First-principles data

Te₂PtS₆ [C2/m, no. 12] | HSE06+D3 | a: 11.96 Å | unit-cell edge length b: 3.583 Å | unit-cell edge length c: 11.19 Å | mass per unit volume: 4.856 g/cm3 | average distance from each atom to its closest neighbor: 2.428 Å | angle β between the conventional lattice vectors a and c: 113.5 degrees
UFeGa₅ [P4/mmm, no. 123], +1% uniaxial strain along [110] | DFT-PBEsol | a: 4.217 Å | unit-cell edge length c: 6.573 Å | mass per unit volume: 9.129 g/cm3 | average distance from each atom to its closest neighbor: 2.590 Å | shortest Fe–neighbor distance in the first coordination shell: 2.457 Å | longest Fe bond length in the first coordination shell: 2.457 Å; vs lab value: unstrained UFeGa5 (HoGa5Co type, P4/mmm): a = 4.261, c = 6.734 Å
Pt4Ni5 [I4/mmm], +0.8% biaxial strain in the (001) plane | DFT-PBEsol | a: 7.867 Å | unit-cell edge length c: 3.680 Å | mass per unit volume: 15.66 g/cm3 | average distance from each atom to its closest neighbor: 2.537 Å | shortest Pt–neighbor distance in the first coordination shell: 2.518 Å | longest Pt bond length in the first coordination shell: 2.830 Å
Ag₂ZnSiTe₄ [I4̄, no. 82] | DFT-HSE06 | a: 6.343 Å | unit-cell edge length c: 11.96 Å | mass per unit volume: 5.659 g/cm3 | average distance from each atom to its closest neighbor: 2.615 Å
Mg₂Sc₃MnS₈ [R3̄m, no. 166], at 1 GPa | DFT-PBEsol | a: 7.398 Å | unit-cell edge length c: 17.95 Å | mass per unit volume: 2.898 g/cm3 | average distance from each atom to its closest neighbor: 2.441 Å | shortest Sc–neighbor distance in the first coordination shell: 2.533 Å | longest Sc bond length in the first coordination shell: 2.553 Å
LaNiGa3 [I4mm], +0.75% uniaxial strain along [001] | DFT-r2SCAN | a: 4.264 Å | unit-cell edge length c: 10.30 Å | mass per unit volume: 7.212 g/cm3 | average distance from each atom to its closest neighbor: 2.542 Å | shortest Ga–neighbor distance in the first coordination shell: 2.372 Å | longest Ga bond length in the first coordination shell: 2.404 Å
Pb5Se7 [C2/m] | DFT-PBEsol (remark: doubtful) | a: 12.47 Å | unit-cell edge length c: 13.34 Å | angle β between the conventional lattice vectors a and c: 102.1 degrees
ordered W₀.₂₅Mo₀.₇₅S₀.₂₅Se₁.₇₅ [Pm, no. 6] | r2SCAN+D3(BJ) | a: 5.688 Å | unit-cell edge length b: 3.285 Å | unit-cell edge length c: 12.96 Å | mass per unit volume: 7.247 g/cm3 | average distance from each atom to its closest neighbor: 2.494 Å | angle β between the conventional lattice vectors a and c: 90.02 degrees
Ag2ZnSiS4 [Pc] | DFT-r2SCAN | a: 6.424 Å | unit-cell edge length b: 6.550 Å | unit-cell edge length c: 10.15 Å | mass per unit volume: 4.366 g/cm3 | average distance from each atom to its closest neighbor: 2.256 Å | angle β between the conventional lattice vectors a and c: 128.8 degrees; vs lab value: density 4.366 g/cm³ (monoclinic, calculated from X-ray cell)
In₃NP₂ [P3m1, no. 156], +0.8% biaxial strain in the (0001) plane | DFT-r2SCAN | a: 3.997 Å | unit-cell edge length c: 9.731 Å | mass per unit volume: 5.186 g/cm3 | average distance from each atom to its closest neighbor: 2.369 Å | shortest In–neighbor distance in the first coordination shell: 2.173 Å | longest In bond length in the first coordination shell: 2.549 Å
Mg2Ir2Ga3 [C2/m] | DFT-r2SCAN | a: 9.492 Å | unit-cell edge length b: 3.872 Å | unit-cell edge length c: 6.883 Å | mass per unit volume: 9.042 g/cm3 | average distance from each atom to its closest neighbor: 2.563 Å | angle β between the conventional lattice vectors a and c: 111.2 degrees
Mn₂Cr₃AlS₈ [R3̄m, no. 166] | DFT-r2SCAN | a: 7.147 Å | unit-cell edge length c: 17.46 Å | mass per unit volume: 3.542 g/cm3 | average distance from each atom to its closest neighbor: 2.394 Å
TiRh2Al5 [Cm], +0.8% uniaxial strain along [001] | DFT-r2SCAN | a: 18.29 Å | unit-cell edge length b: 2.941 Å | unit-cell edge length c: 4.421 Å | mass per unit volume: 5.431 g/cm3 | average distance from each atom to its closest neighbor: 2.553 Å | shortest Ti–neighbor distance in the first coordination shell: 2.689 Å
Sr₂CuO₂ClBr [I4mm, no. 107] | DFT-r2SCAN | a: 3.970 Å | unit-cell edge length c: 16.80 Å | mass per unit volume: 4.843 g/cm3 | average distance from each atom to its closest neighbor: 2.451 Å
copper germanium selenide [Cmc2₁, no. 36], -0.5% biaxial strain in the (010) plane | DFT-HSE06 | a: 11.75 Å | unit-cell edge length b: 6.870 Å | unit-cell edge length c: 6.472 Å | mass per unit volume: 5.552 g/cm3 | average distance from each atom to its closest neighbor: 2.377 Å | shortest Cu–neighbor distance in the first coordination shell: 2.413 Å; vs lab value: unstrained Cu2GeSe3 (monoclinic): density 5.622 g/cm³ (calculated from X-ray cell)
β-manganese dioxide, +0.75% biaxial strain in the (001) plane | DFT-HSE06 | a: 4.402 Å | unit-cell edge length c: 2.843 Å | mass per unit volume: 5.241 g/cm3 | average distance from each atom to its closest neighbor: 1.868 Å | shortest Mn–neighbor distance in the first coordination shell: 1.868 Å | longest Mn bond length in the first coordination shell: 1.901 Å; vs lab value: unstrained MnO2 (pyrolusite (beta, rutile type), P42/mnm): density 5 g/cm³ (approximate value); unstrained MnO2 (pyrolusite, P42/mnm): a = 4.388, c = 2.865 Å (298 K, X-ray diffraction)
ordered FeCo₂Si₁.₅Ge₀.₅ [Pmm2, no. 25], -1% uniaxial strain along [001] | DFT-PBEsol | a: 3.742 Å | unit-cell edge length b: 4.836 Å | unit-cell edge length c: 6.442 Å | mass per unit volume: 7.183 g/cm3 | average distance from each atom to its closest neighbor: 2.332 Å | shortest Si–neighbor distance in the first coordination shell: 2.300 Å
SnCd₃STe₃ [P3m1, no. 156] | DFT-PBEsol | a: 4.677 Å | unit-cell edge length c: 13.91 Å | mass per unit volume: 5.487 g/cm3 | average distance from each atom to its closest neighbor: 2.746 Å
h-erbium manganite | PBE+U | a: 6.155 Å | unit-cell edge length c: 11.50 Å; vs lab value: a = 6.112, c = 11.42 Å (293 K, diffraction)
Hf3IrCu2Al3 [P-62m], at 12 GPa | DFT-r2SCAN | a: 6.326 Å | unit-cell edge length c: 3.977 Å | mass per unit volume: 11.27 g/cm3 | average distance from each atom to its closest neighbor: 2.525 Å
Bi₃SbSeTe₅ [R3m, no. 160] | HSE06+D3 | a: 4.305 Å | unit-cell edge length c: 61.56 Å | mass per unit volume: 7.390 g/cm3 | average distance from each atom to its closest neighbor: 3.022 Å | shortest Sb–neighbor distance in the first coordination shell: 2.989 Å | longest Sb bond length in the first coordination shell: 3.142 Å
ordered Mg₀.₄Hg₀.₆Te [I4̄m2, no. 119], -0.8% biaxial strain in the (001) plane | DFT-HSE06 | a: 4.590 Å | unit-cell edge length c: 32.75 Å | mass per unit volume: 6.202 g/cm3 | average distance from each atom to its closest neighbor: 2.809 Å | shortest Te–neighbor distance in the first coordination shell: 2.792 Å | longest Te bond length in the first coordination shell: 2.841 Å
Ruddlesden-Popper barium orthostannate | DFT-HSE06 | a: 4.153 Å | unit-cell edge length c: 13.26 Å | mass per unit volume: 6.640 g/cm3 | average distance from each atom to its closest neighbor: 2.229 Å | shortest Sn–neighbor distance in the first coordination shell: 2.061 Å | longest Sn bond length in the first coordination shell: 2.077 Å; vs lab value: a = 4.14, c = 13.295 Å (K2MgF4 type); Ba2SnO4 (I4/mmm): density 6.4 g/cm³ (nanostructure, experimental, nanocrystalline powder, hydrostatic in toluene)
ordered Sn₀.₂Ge₀.₈S₀.₆Te₀.₄ [R3m, no. 160], +2.4% biaxial strain in the (0001) plane | DFT-r2SCAN | a: 4.089 Å | unit-cell edge length c: 51.82 Å | mass per unit volume: 5.051 g/cm3 | average distance from each atom to its closest neighbor: 2.709 Å | shortest S–neighbor distance in the first coordination shell: 2.609 Å | longest S bond length in the first coordination shell: 3.098 Å
PtRhCo₈ [P4/m, no. 83], +2% biaxial strain in the (001) plane | DFT-r2SCAN | a: 5.851 Å | unit-cell edge length c: 3.479 Å | mass per unit volume: 10.73 g/cm3 | average distance from each atom to its closest neighbor: 2.502 Å | shortest Rh–neighbor distance in the first coordination shell: 2.562 Å | longest Rh bond length in the first coordination shell: 2.584 Å
C₂As₂F₁₂N₂Te₄ [P2₁/c, no. 14], at 2 GPa | r2SCAN+D3(BJ) | a: 6.247 Å | unit-cell edge length b: 10.14 Å | unit-cell edge length c: 12.59 Å | mass per unit volume: 4.234 g/cm3 | average distance from each atom to its closest neighbor: 1.799 Å | shortest C–neighbor distance in the first coordination shell: 1.155 Å
Ba₃Ag₃AuIn₂ [Cm, no. 8], -1% biaxial strain in the (100) plane | DFT-r2SCAN | a: 12.33 Å | unit-cell edge length b: 4.933 Å | unit-cell edge length c: 9.492 Å | mass per unit volume: 7.149 g/cm3 | average distance from each atom to its closest neighbor: 3.026 Å | shortest Ag–neighbor distance in the first coordination shell: 2.814 Å
YPt₂Sn [P6₃/mmc, no. 194], -1.5% uniaxial strain along [1-100] | DFT-r2SCAN | a: 4.486 Å | unit-cell edge length c: 9.132 Å | mass per unit volume: 12.34 g/cm3 | average distance from each atom to its closest neighbor: 2.777 Å | shortest Y–neighbor distance in the first coordination shell: 2.968 Å | longest Y bond length in the first coordination shell: 3.098 Å
Ti2WMoCo8 [P3m1] | DFT-r2SCAN (remark: doubtful) | a: 4.715 Å | unit-cell edge length c: 7.688 Å | mass per unit volume: 9.504 g/cm3 | average distance from each atom to its closest neighbor: 2.451 Å | shortest Co–neighbor distance in the first coordination shell: 2.312 Å | longest Co bond length in the first coordination shell: 2.403 Å
C8H6N2O2Te4 [P-1], at 2 GPa | r2SCAN+D3(BJ) | a: 3.873 Å | unit-cell edge length b: 6.694 Å | unit-cell edge length c: 11.39 Å | mass per unit volume: 3.968 g/cm3 | average distance from each atom to its closest neighbor: 1.367 Å | shortest H–neighbor distance in the first coordination shell: 1.086 Å
SbSe₂ [C2/m, no. 12] | HSE06+D3 | a: 16.21 Å | unit-cell edge length b: 4.047 Å | unit-cell edge length c: 12.33 Å | mass per unit volume: 5.634 g/cm3 | average distance from each atom to its closest neighbor: 2.504 Å | angle β between the conventional lattice vectors a and c: 125.3 degrees
RhSbS [Pmn2₁, no. 31], -1.5% uniaxial strain along [100] | DFT-r2SCAN | a: 3.759 Å | unit-cell edge length b: 5.019 Å | unit-cell edge length c: 6.087 Å | mass per unit volume: 7.425 g/cm3 | average distance from each atom to its closest neighbor: 2.457 Å | shortest Sb–neighbor distance in the first coordination shell: 2.519 Å; vs lab value: unstrained RhSbS (pyrite-type derivative): density 7.79 g/cm³ (298 K, ordered, X-ray density)